Calculated properties

| crystal | space group | case | theory | result |
|---|---|---|---|---|
| Sc3SbTe2 | Immm | pH: 7 | a Pourbaix diagram (r²SCAN+rVV10, with tabulated energies of ions and oxides) | Pourbaix decomposition energy at pH 7 and 0 V 1.65 eV/atom; proportion of atoms other than O and H forming aqueous or gaseous species at 0 V and pH 7 0.00 %; volume of O-bearing solid corrosion products normalized to the volume of material consumed (pH 7, 0 V) 0.6 |
| Zr3Al3C5 | P63/mmc | pH: 7 | a Pourbaix diagram (r²SCAN, with tabulated energies of ions and oxides) | Pourbaix decomposition energy at pH 7 and 0 V 2.40 eV/atom; proportion of atoms other than O and H forming aqueous or gaseous species at 0 V and pH 7 46 %; volume of O-bearing solid corrosion products normalized to the volume of material consumed (pH 7, 0 V) 1.8 |
| Pt2Sc2O7 | Fd-3m | pH: 7, window: potential | a Pourbaix diagram (r²SCAN, with tabulated energies of ions and oxides) | Pourbaix decomposition energy at pH 7 and 0 V 0.67 eV/atom; proportion of atoms other than O and H forming aqueous or gaseous species at 0 V and pH 7 0.00 %; volume of O-bearing solid corrosion products normalized to the volume of material consumed (pH 7, 0 V) 0.5; lower potential limit of aqueous stability at pH 7 0.92 V; upper bound of the Pourbaix stability window at pH 7 2.50 V |
| ScNbP | Pnma | pH: 7 | a Pourbaix diagram (r²SCAN, with tabulated energies of ions and oxides) | Pourbaix decomposition energy at pH 7 and 0 V 2.76 eV/atom; proportion of atoms other than O and H forming aqueous or gaseous species at 0 V and pH 7 33 %; volume of O-bearing solid corrosion products normalized to the volume of material consumed (pH 7, 0 V) 1.4 |
| Ta2S | Pbcm | pH: 7 | a Pourbaix diagram (r²SCAN, with tabulated energies of ions and oxides) | Pourbaix decomposition energy at pH 7 and 0 V 2.00 eV/atom; proportion of atoms other than O and H forming aqueous or gaseous species at 0 V and pH 7 33 %; volume of O-bearing solid corrosion products normalized to the volume of material consumed (pH 7, 0 V) 1.6 |